DFT results

Compound; Space group; Case; Method; Remark; Result; experiment
Ga3AlO6; R3; Hg_Ga defect (site 3 of 3), 1 in 12; DFT (PBEsol); -; "total magnetic moment per cell 1 Bohr magnetons; largest atomic spin magnetic moment 0.168 Bohr magnetons"; -
GaAl2N3; Cm; -; PBE0@PBE; -; theoretical band gap 5.1 eV; GaAl2N3 (alloy, P63mc): band gap 4.87 eV (film, optical transmittance and reflectance)
Hg2ZnTe3; Imm2; (010) facet, 6.7 Å film; DFT (PBEsol); -; electron affinity (EA) 3.6 eV; -
BiSb3Te6; Cm; Te_Sb⁰ defect (site 2 of 3), 30-atom cell; PBE+D3(BJ); -; "average outward displacement of the defect's nearest neighbors 0.026 Å; largest displacement of a host atom 0.148 Å"; -
LaGdO2S; P3m1; F substituting for O (next to 3 Gd and 1 La), 16.7% F; DFT (PBE); -; "a-axis lattice constant 4.004 Å; cell parameter along the c axis 6.803 Å; average distance from the dopant site to its 4 nearest neighbors 2.512 Å; atomic volume change ΔΩ/Ω_0 1.437 %"; -
W2SSe3; Pmn2_1; isolated sheet, 2 layers; r2SCAN+D3(BJ); -; "average nearest-neighbor distance ⟨d_NN⟩ 2.468 Å; thickness between the outermost atoms 9.879 Å; average spacing between adjacent layers 6.496 Å"; -
Li3NbTe4; P-43m; -; HSE06@PBE; -; theoretical band gap 2.4 eV; -
H4MnO2Br2; C2/m; -; HSEsol; not the ground state; theoretical band gap 4.3 eV; -
RuFe2Ni3; P4/mmm; (110) facet, 5.3 Å film; DFT (PBEsol); -; "average nearest-neighbor distance ⟨d_NN⟩ 2.444 Å; slab thickness between the outermost nuclei 3.561 Å; shortest interatomic distance 2.417 Å"; -
TiNbRu4Al2; P4/mmm; -; r2SCAN+rVV10; -; density of states N(E) averaged over approximately E_F ± 0.4 eV 0.612 states/eV per atom; -
MnZn; Pm-3m; (110) facet, 4.2 Å film; WC; "not the ground state; doubtful: it includes the strain energy of another functional's geometry"; surface energy σ 1.8 J/m2; -
cotunnite-type BaF2; -; -; PBE+D3(BJ); -; average volume per atom 19 Å^3/atom; BaF2 (Fm-3m): volume 19.86 Å³/atom (diffraction)
rock-salt TiC; Fm-3m; -; WC; -; density of states N(E) averaged over approximately E_F ± 0.4 eV 0.160 states/eV per atom; -
InGaSe2; Cm; isolated sheet, 4 layers; HSE06@PBE; doubtful; electron affinity (EA) 3.8 eV; -
Ga4Te2SeS; P3m1; Ga_i⁰ defect, 32-atom cell, from the pure elements; PET-OMAD-S+D3(BJ) (machine-learned potential); -; defect formation energy 1.2 eV; -
Ag4WO4; I4/mmm; (001) surface, 7.3 Å film; DFT-LDA; -; ionization potential 5.5 eV; -
Si2CN4; Aea2; (100) facet, 11.0 Å film; DFT-LDA; -; ionization potential 6.9 eV; -
IrCuAl2; Cmme; In substituting for Al (12-fold site), under +1.2% of biaxial strain in the (010) plane (on the ordered crystal's own axes), 1 in 16; MACE-MPA-0 (machine-learned potential); -; substitutional energy 1.8 eV; -
BaSrNb2O6; P4/mmm; N substituting for O (site 3 of 3), 8.33% N; DFT (PBE); -; density of states N(E) averaged over approximately E_F ± 0.4 eV 0.228 states/eV per atom; -
ScAlSe3; P3m1; -; MACE-MPA-0+D3(BJ) (machine-learned potential); -; average volume per atom 24 Å^3/atom; -
SnSi3Ge4; P3m1; Al substituting for Sn, 1 in 4; DFT (PBE); doubtful: it includes the strain energy of another functional's geometry; substitutional energy -0.4 eV; -
2H-WSe2; -; Vac_Se⁰ defect, under +0.8% of biaxial strain in the (0001) plane, 24-atom cell; PBE+D3(BJ); -; "average outward displacement of the defect's nearest neighbors -0.077 Å; largest displacement of a host atom 0.094 Å"; -
Hf2Ti4C3N3; C2; B_N defect (site 2 of 3), 1 in 9; r2SCAN meta-GGA; -; "a-axis lattice constant 5.405 Å; cell length b 9.338 Å; cell parameter along the c axis 5.405 Å; average distance from the dopant site to its 6 nearest neighbors 2.224 Å; atomic volume change ΔΩ/Ω_0 0.965 %"; -
low cristobalite (SiO2); -; O_i⁰ defect, 24-atom cell, Si-rich; DFT (PBEsol); doubtful; defect formation energy 6.1 eV; -
KMgP; P4/nmm; Vac_K⁰ defect, 24-atom cell, from the pure elements; DFT-LDA; doubtful: it includes the strain energy of another functional's geometry; defect formation energy 2.2 eV; -
AuCu2; P-3m1; (11-20) facet, 6.8 Å film; DFT-LDA; -; "average nearest-neighbor distance ⟨d_NN⟩ 2.443 Å; slab thickness between the outermost nuclei 5.587 Å; shortest interatomic distance 2.353 Å"; -
FeCoB2; Pmn2_1; -; PET-OMat-S (machine-learned potential); -; ΔH_f -0.4 eV per atom; -
Al4P3As; R3m; Vac_P⁰ defect (site 1 of 3), 32-atom cell; HSEsol; doubtful; "total magnetic moment per cell 0.250 Bohr magnetons; largest atomic spin magnetic moment 0.019 Bohr magnetons"; -
AlSb; F-43m; (110) surface, 17.6 Å film; HSE06@PBE; -; electron affinity (EA) 3.9 eV; electron affinity 3.65 eV (single crystal, (110) face, photoelectric threshold minus gap)
Nb5Te4; I4/m; -; DFT (PBEsol); -; "a-axis lattice constant 10.27 Å; cell parameter along the c axis 3.626 Å; ρ_calc 8.466 g/cm3; average nearest-neighbor distance ⟨d_NN⟩ 2.776 Å; shortest interatomic distance 2.756 Å"; a = 10.231, c = 3.719 Å (diffraction)
α-LiAlO2; R-3m; Vac_Al⁰ defect, 28-atom cell, from the pure elements; PBE+D3; doubtful: it includes the strain energy of another functional's geometry; defect formation energy 11.6 eV; -
HfTiTa4Nb2C8; P-1; -; PW91; doubtful: it includes the strain energy of another functional's geometry; mixing energy relative to TiTa2NbC4 and HfTa2NbC4 in the C2/m structure 3.565 meV atom⁻¹; -